Compound & Symmetry & System & expt. & Functional & Remark & Result \\
\hline
cubic TiSrO3 & Pm-3m, no. 221 & (001) in-plane biaxial strain of -1% & TiSrO3 (Pm-3m): electron mass = 1.5 mₑ (a cyclotron mass, at a low temperature, by quantum oscillations, on electron-doped single crystals) & r2SCAN meta-GGA & - & me* 0.61 m_0 \\
ordered Mo0.5W0.5O3 & P4/mmm, no. 123 & (001) in-plane biaxial strain of +1% & - & DFT (PBE) & - & out-of-plane strain ε⊥ for the (001) orientation -0.151 % \\
SiGe & Pmma & -3% biaxial strain in the (010) plane, other dimensions held & Si0.5Ge0.5 (diamond-type random alloy, Fd-3m): highest zone-centre phonon = 490 cm⁻¹ (film, 300 K, Raman scattering) & DFT (PBEsol) & without LO-TO splitting & ω_max(Γ) 520 cm^-1 \\
ordered ZrTa0.5Nb0.5Si2 & P2/m, no. 10 & (100) in-plane biaxial strain of +1% & - & optB88-vdW & - & electronic DOS in a window of about ±0.2 eV centered on the Fermi energy 0.597 states/eV per atom \\
InAl2NAs2 & I-4m2 & - & - & DFT (PBE) & - & a-axis length 3.862 Å; c 15.81 Å; theoretical density 4.687 g/cc; nearest-neighbor distance averaged over all atoms 2.277 Å \\
zinc-blende AlP & F-43m & -2% biaxial strain in the (110) plane & unstrained AlP (F-43m): band gap = 2.45 eV (300 K, indirect) & HSE06@PBE & - & theoretical bandgap energy 2.06 eV \\
wurtzite GaAs & - & - & - & DFT-LDA & doubtful: it includes the strain energy of another functional's geometry & energy relative to zinc blende 12.50 meV atom⁻¹ \\
pyrite-type NiAs2 & Pa-3, no. 205 & - & - & MACE-MPA-0 (machine-learned potential) & without LO-TO splitting & ω_max(Γ) 251 cm^-1 \\
Mn2Rh3NaO8 & R3m, no. 160 & - & - & PBE+U & - & a-axis length 6.251 Å; c 14.84 Å \\
Cu3Co2 & R-3m, no. 166 & (0001) in-plane biaxial strain of +1.5% & - & DFT-LDA & - & electronic DOS in a window of about ±0.2 eV centered on the Fermi energy 0.980 states/eV per atom; spin polarisation near the Fermi level -61.04 %; max. atomic spin moment ms 1.454 μB \\
NaSbO3 & R-3 & on the lattice of NaBiO3 & - & DFT (PBE) & doubtful & hole eff. mass (directional harmonic avg.) 5.243 m_0 \\
Ge6SiC5 & Cm, no. 8 & - & - & SevenNet-0 (machine-learned potential) & doubtful: it relaxed to a cell whose proportions differ from the given one's by over 8%; without LO-TO splitting & ω_max(Γ) 984 cm^-1 \\
SbVSe4 & P-6m2, no. 187 & (0001) in-plane biaxial strain of +2% & - & PBE+D3(BJ) & - & electronic DOS in a window of about ±0.2 eV centered on the Fermi energy 0.500 states/eV per atom; spin polarisation near the Fermi level -10.31 %; max. atomic spin moment ms 1.015 μB; energy relative to the unstrained structure 6.342 meV atom⁻¹; average in-plane normal stress (+ tensile, − compressive) 1.931 GPa \\
rhombohedral NbNaO3 & R3c, no. 161 & +1.5% uniaxial deformation along [0001] & unstrained NbNaO3 (R3c): volume = 11.93 Å³/atom (84 K, diffraction) & vdW-DF2 & - & atomic volume 12.9 Å³ per atom \\
NbZrC2 & P-6m2, no. 187 & - & - & PET-OMat-S (machine-learned potential) & - & atomic volume 12.6 Å³ per atom \\
ordered In0.5Ga0.5Se & - & 2D form & - & DFT (PBEsol) & doubtful & ionization energy 5.86 eV \\
SnHfO4 & Cm, no. 8 & - & - & r2SCAN meta-GGA & - & atomic volume 14.3 Å³ per atom \\
ZrSi2O6 & C222, no. 21 & - & - & DFT (PBEsol) & - & formation energy -2.91 eV/atom \\
ordered TaGe0.5Si1.5 & C2, no. 5 & - & - & r2SCAN meta-GGA & - & electronic DOS in a window of about ±0.2 eV centered on the Fermi energy 0.289 states/eV per atom \\
SnSi5 & P3m1, no. 156 & - & - & GFN1-xTB (tight binding) & - & softest optical mode frequency at q = 0 (negative if unstable) 51.65 cm^-1 \\
AsSbS3 & - & 2D form & - & PET-MAD-S 1.6 (machine-learned potential) & - & formation energy -0.13 eV/atom \\
KNbO3 & Amm2 & +1.5% shear strain between [001] and [010] & - & GW (G0W0 from PBE) & - & theoretical direct band gap 4.434 eV \\
CdS & P-6m2, no. 187 & - & - & MACE-MPA-0 (machine-learned potential) & doubtful: it includes the strain energy of another functional's geometry & energy relative to zinc blende 279.5 meV atom⁻¹ \\
NbFeSr2O6 & P4/mmm, no. 123 & - & - & SevenNet-l3i5 (machine-learned potential) & - & atomic volume 13.2 Å³ per atom \\
Ta2NaO5 & Cmmm, no. 65 & - & - & MACE-MPA-0 (machine-learned potential) & - & bulk modulus K 175 GPa \\
ordered Mg1.5Zn0.5SnO4 & R-3m, no. 166 & -0.8% uniaxial deformation along [0001] & - & DFT (PBEsol) & - & atomic volume 11.3 Å³ per atom \\
Ge2Sb2Te5 & Cm, no. 8 & (001) in-plane biaxial strain of -1% & - & DFT (PBEsol) & - & longest Ge–X distance (X = first-shell neighbor) 3.208 Å; out-of-plane strain ε⊥ for the (001) orientation 0.444 % \\
Co5IrW2 & Amm2, no. 38 & lattice fixed to that of Ta2IrCo5 & - & DFT (PBE) & - & magnetic moment 0.22 μ_B/atom \\
Li2InAl & Fm-3m & on the lattice of Li2AgAl & - & DFT (PBE) & - & nearest-neighbor distance averaged over all atoms 2.723 Å; average of the 8 shortest interatomic distances from the In site 2.723 Å \\
ScB3Sb4 & Imm2, no. 44 & pressure: 3 GPa & - & rVV10 & - & theoretical bandgap energy 0.00 eV \\
MgVAsO6 & Cm & at 4.5 GPa & - & r2SCAN meta-GGA & - & atomic volume 10.3 Å³ per atom \\
Sn3SSeTe & P3m1, no. 156 & - & - & r2SCAN+rVV10 & - & isotropic shear modulus μ (Hill approximation) 17.76 GPa; Young's modulus E in the Hill approximation 46.20 GPa; elastic constant C11 87.72 GPa; elastic constant C12 25.00 GPa; elastic constant C13 27.43 GPa \\